{"formula": "hexagonal FeNi3", "sg": "P63/mmc, #194", "xc": "PBEsol", "density of electronic states g(E) within roughly 0.2 eV on either side of the Fermi level [states/eV per atom]": 0.802, "electron spin polarization in an energy window around EF [%]": -58.84, "polycrystalline shear modulus in the Voigt-Reuss-Hill approximation [GPa]": 99.48, "Young's modulus (Voigt–Reuss–Hill average) [GPa]": 260.3, "maximum local spin moment [μB]": 2.803, "energy relative to the Pm-3m phase [meV/atom]": 7.76, "experimental value": "FeNi3 (Pm-3m): ordered moment 2.97 μB (for Fe, neutron diffraction)"}
{"formula": "tetragonal ordered Cs0.5K0.5CaSb", "sg": "P4mm, #99", "xc": "LDA+SOC", "ΔEf [eV atom⁻¹]": -0.86}
{"formula": "tetragonal Ni7VGe2", "sg": "I4/mmm, #139", "case": "at 6 GPa", "xc": "AM05", "volume [Å^3/atom]": 11.8}
{"formula": "orthorhombic ordered MgS0.25Se0.75", "sg": "Amm2, #38", "xc": "PET-OMat-S (machine-learned potential)", "ΔEf [eV atom⁻¹]": -1.29}
{"formula": "trigonal ordered ZnS0.125Se0.875", "sg": "P3m1, #156", "xc": "PET-OMat-S (machine-learned potential)", "volume [Å^3/atom]": 23.2}
{"formula": "hexagonal ZnTe (zinc telluride)", "sg": "P6422, #181", "case": "-1% biaxial strain in the (10-10) plane", "xc": "HSE06", "calculated band-gap energy [eV]": 1.27, "experimental value": "unstrained ZnTe (zincblende, F-43m): band gap 2.28 eV (300 K)"}
{"formula": "tetragonal Cu5NiPt4", "sg": "P4/mmm, #123", "xc": "r2SCAN", "density of electronic states g(E) within roughly 0.2 eV on either side of the Fermi level [states/eV per atom]": 0.878, "electron spin polarization in an energy window around EF [%]": -30.01, "maximum local spin moment [μB]": 0.484}
{"formula": "tetragonal SnHfSi2O8", "sg": "I-4m2, #119", "xc": "SevenNet-l3i5+D3(BJ) (machine-learned potential)", "volume [Å^3/atom]": 10.8}
{"formula": "tetragonal zirconium dioxide", "case": "+1.5% shear strain between [001] and [110]", "xc": "HSEsol", "calculated Eg^dir [eV]": 5.755, "experimental value": "ZrO2 (tetragonal, P42/nmc): smallest direct gap 5.87 eV (film, nanostructure, 5 nm layers in Al2O3 nanolaminate, Al2O3 absorption subtracted, optical transmission and reflection)"}
{"formula": "keatite (silicon dioxide)", "sg": "P43212, #96", "case": "-4.5% uniaxial strain along [110], other dimensions held", "xc": "r2SCAN", "remark": "doubtful", "reciprocal of the direction-averaged inverse hole effective mass [m_0]": 3.696}
{"formula": "orthorhombic SnAg2PbS4", "sg": "I222, #23", "case": "on the lattice of CaAg2SnS4", "xc": "HSE06", "mean nearest-neighbor separation [Å]": 2.478, "⟨d⟩ from the Pb site to its 4 NNs [Å]": 2.943}
{"formula": "Zr4GaSi", "sg": "I422", "xc": "HSE06", "incompressibility [GPa]": 122}
{"formula": "rhombohedral VTi3C3N", "sg": "R3m, #160", "xc": "PBEsol", "remark": "without LO-TO splitting", "top zone-centre optical mode [1/cm]": 731}
{"formula": "Li3AcSb2", "sg": "P-3m1", "case": "on the lattice of Li3AcBi2", "xc": "PBEsol", "mean nearest-neighbor separation [Å]": 2.953, "⟨d⟩ from the Sb site to its 4 NNs [Å]": 2.857}
{"formula": "rhombohedral GaAgPdBa", "sg": "R3m, #160", "xc": "PBEsol", "elastic stiffness coefficient c13 [GPa]": 31.19, "elastic stiffness coefficient c33 [GPa]": 71.28, "elastic stiffness coefficient c44 [GPa]": 13.12, "Voigt-Reuss-Hill Poisson ratio ν_VRH": 0.336, "longitudinal wave velocity of the polycrystalline aggregate [km/s]": 3.337, "speed of sound (shear waves, polycrystal) [km/s]": 1.658}
{"formula": "rhombohedral IrBa4S6", "sg": "R-3c, #167", "xc": "LDA", "density of electronic states g(E) within roughly 0.4 eV on either side of the Fermi level [states/eV per atom]": 0.588}
{"formula": "VWIn", "sg": "P3m1", "xc": "PBEsol", "ΔEf [eV atom⁻¹]": 0.25}
{"formula": "tetragonal LiPt4Sc5", "sg": "P4/mmm, #123", "xc": "MACE-MPA-0 (machine-learned potential)", "incompressibility [GPa]": 86}
{"formula": "cubic AuPt2", "sg": "Fd-3m, #227", "case": "on the lattice of Pt2Cu", "xc": "LDA", "calculated band-gap energy [eV]": 0.00}
{"formula": "monoclinic AgTe2O5", "sg": "C2/c, #15", "case": "+1.6% biaxial strain in the (001) plane", "xc": "r2SCAN+D3(BJ)", "out-of-plane strain ε⊥ for the (001) orientation [%]": -1.409}
{"formula": "monoclinic Au5Si", "sg": "C2/m, #12", "xc": "WC", "density of electronic states g(E) within roughly 0.2 eV on either side of the Fermi level [states/eV per atom]": 0.275}
{"formula": "trigonal NiPt2Ru3", "sg": "P3m1, #156", "xc": "WC", "density of electronic states g(E) within roughly 0.2 eV on either side of the Fermi level [states/eV per atom]": 1.270}
{"formula": "MgPtGa", "sg": "P-6m2", "xc": "r2SCAN", "reflectance R at λ = 589 nm [%]": 54.10, "refractive index at 589 nm": 3.314, "589 nm extinction coefficient": 3.204, "193 nm extinction coefficient": 1.768}
{"formula": "rhombohedral Cu7S5SeTe", "sg": "R3m, #160", "case": "at 6 GPa", "xc": "r2SCAN", "change in cell volume [%]": -6.219}
{"formula": "hexagonal Lu5Sb3S", "sg": "P63/mcm, #193", "xc": "r2SCAN", "volume [Å^3/atom]": 23.6}
{"formula": "trigonal MoTi3Se8", "sg": "P-3m1, #164", "xc": "r2SCAN+rVV10", "volume [Å^3/atom]": 21.6}
{"formula": "monoclinic AlGaBSb3", "sg": "Cc, #9", "case": "P1 order with 71% unlike pairs", "xc": "PBEsol", "reciprocal of the direction-averaged inverse hole effective mass [m_0]": 0.147, "polycrystalline shear modulus in the Voigt-Reuss-Hill approximation [GPa]": 40.27, "Young's modulus (Voigt–Reuss–Hill average) [GPa]": 100.1, "ω_max(Γ) of the simulation cell [1/cm]": 533.8, "E − E(Cm ordering) [meV/atom]": -19.81, "Voigt-Reuss-Hill Poisson ratio ν_VRH": 0.243}
{"formula": "monoclinic Ag3ScAs2O8", "sg": "C2/m, #12", "xc": "HSE06", "unit cell dimension a [Å]": 9.103, "unit cell dimension b [Å]": 5.784, "c [Å]": 7.254, "mass density [g/cm³]": 5.635, "mean nearest-neighbor separation [Å]": 1.842, "lattice parameter β (conventional cell) [degrees]": 94.11}
{"formula": "tetragonal ordered In0.2Sc0.8N", "sg": "I4/m, #87", "xc": "PBEsol", "reciprocal of the direction-averaged inverse hole effective mass [m_0]": 0.433}
{"formula": "rhombohedral SnRaF6", "sg": "R-3, #148", "xc": "revTPSS", "ΔEf [eV atom⁻¹]": -3.10}
{"formula": "cubic BiNiHo", "sg": "F-43m, #216", "xc": "HISS", "total magnetic moment per atom [μ_B/atom]": 1.17}
{"formula": "Co2Pt2Cu3", "sg": "R3m", "xc": "EAM (force field)", "remark": "without LO-TO splitting", "top zone-centre optical mode [1/cm]": 282}